| Formula | Symmetry | System | lab value | Method | Remark | Result |
|---|---|---|---|---|---|---|
| anatase TiO<sub>2</sub> | - | - | volume 11.17 Å³/atom (diffraction) | LDA | - | V/N 11.0 Å³/atom |
| NbSe2 | - | sheet, two layers, parallel, Se over Se | - | rev-vdW-DF2 | - | WF 5.76 eV |
| ScAlIn2N4 | P2/m | 1 + 1 superlattice | - | GGA-PBE | - | formation energy -0.48 eV atom⁻¹ |
| WS<sub>2</sub> | - | nanosheet, parallel bilayer, S-on-S stacking | - | rev-vdW-DF2 | - | EA 4.08 eV |
| ThPSe | P4/nmm | - | - | vdW-DF-cx | doubtful: the cells may differ in a second way, such as a distortion that only some of them made, so their differences needn't come from the stated change | DOS near E<sub>F</sub> (about ±0.4 eV) 0.295 states/eV per atom |
| SrPd2AsSb | I4mm | - | - | GGA-PBEsol | - | DOS near E<sub>F</sub> (about ±0.4 eV) 0.423 states/eV per atom |
| InGaS2 | - | sheet, two layers, parallel, S over a deeper S | - | r²SCAN+D3(BJ) | - | calculated smallest direct gap 1.752 eV |
| CuAuAgIn | P4/mmm | (1,1) superlattice | - | WC | - | DOS near E<sub>F</sub> (about ±0.4 eV) 0.274 states/eV per atom |
| HfTaZr<sub>2</sub>Nb<sub>2</sub>N<sub>6</sub> | P3m1 | (2,2) superlattice | - | GGA-PBE | - | V/N 11.4 Å³/atom |
| HfZrCl8 | P-1 | 2 + 2 superlattice | - | PBE+D3(BJ) | doubtful | m<sub>e</sub>* 4.90 mₑ |
| HfTiSi2 | Pmc21 | 3 + 3 superlattice | - | r²SCAN | - | ρ<sub>calc</sub> 7.379 g/cm³; ⟨d<sub>NN</sub>⟩ 2.517 Å; cell length a 11.08 Å; lattice parameter b 5.125 Å; c 6.715 Å; average distance from Ti to its 7 nearest neighbors 2.666 Å |
| MoS<sub>2</sub> | - | nanosheet | - | SevenNet-0+D3(BJ) (machine-learned potential) | - | formation energy -0.95 eV atom⁻¹ |
| In<sub>2</sub>AlGaP<sub>2</sub>As<sub>2</sub> | Pm | (1,1) superlattice | - | MACE-MPA-0 (machine-learned potential) | - | V/N 25.0 Å³/atom |
| PbTl2GeTe2 | - | sheet, two layers, turned 180°, Te over Tl | - | PBE+D3(BJ) | doubtful | WF 4.99 eV |
| rutile SnO<sub>2</sub> | - | - | volume 11.92 Å³/atom (diffraction) | RPBE | - | V/N 12.9 Å³/atom |
| TaS<sub>2</sub> | - | nanosheet | - | PBE+rVV10L | - | WF 5.93 eV |
| InGaO<sub>2</sub> | - | nanosheet, bilayer, 180° twist, O above a hollow site | - | PBE+D3(BJ) | - | adhesion energy between the two layers 0.317 J m⁻² |
| Bi2Se2Te | - | sheet, two layers, parallel, Se over Bi | - | LAK | - | EA 4.43 eV |
| InAlAsP | Pmm2 | - | - | GGA-PBE | - | V/N 24.8 Å³/atom |
| MoSSe | - | nanosheet, bilayer, parallel stacking, Se over Mo | - | PBE+D3(BJ) | doubtful | EA 4.99 eV |
| zinc-blende AlAs | F-43m | - | volume 22.67 Å³/atom (diffraction) | LDA | - | V/N 22.6 Å³/atom |
| AlVSe<sub>2</sub>S<sub>2</sub> | Pm | (1,1) superlattice | - | LDA | - | net magnetic moment μ 0.00 μB/atom |
| WMoSe<sub>4</sub> | P-6m2 | - | - | PET-OMat-S+D3(BJ) (machine-learned potential) | - | formation energy -0.62 eV atom⁻¹ |
| Eu2STe | P4/mmm | - | - | PET-OMat-S (machine-learned potential) | - | V/N 30.7 Å³/atom |